Computed values

formula; space group; method; mean atomic volume [Å³/atom]; experiment
Bi8O8TeSe3; C2/m, #12; SevenNet-l3i5 (machine-learned potential); 19.5; -
Cs2PdHgI3Cl3; Fmm2, #42; PW91; 38.1; -
KTl2Li3I3Br3; Cm, #8; GGA-PBEsol; 29.8; -
CdHgSSe; P3m1; r²SCAN; 27.5; -
Cs2GaBSe6; P21, #4; AM05; 32.5; -
FeGaF5; C2/m, #12; GGA-PBE; 13.3; -
Al4P2AsSb; Cm; PET-OMAD-S+D3(BJ) (machine-learned potential); 22.3; -
Al5Ga3PAs7; Cm; MACE-MPA-0 (machine-learned potential); 23.1; -
BaFeO3; Pm-3m, #221; MACE-MPA-0 (machine-learned potential); 13.1; BaFeO3 (R3m): volume 13.08 Å³/atom (293 K, diffraction)
NaBiSe2; Fd-3m, #227; GGA-PBE; 27.5; -
TiS2 (titanium disulfide); P-3m1, #164; LDA; 17.3; volume 19.14 Å³/atom (diffraction)
YAl2Sc4N7; C2/m; GGA-PBE; 11.2; -
As2Se3 (arsenic triselenide); C2/m, #12; PET-OMAD-S+D3(BJ) (machine-learned potential); 21.3; volume 23.13 Å³/atom (diffraction)
Sr2CaGa3Ge3H3; R3, #146; revPBE+D3(BJ); 18.0; -
InGa2AlP4; Cm; GGA-PBE; 22.1; -
2H-aluminum phosphide; -; GGA-PBE; 20.9; -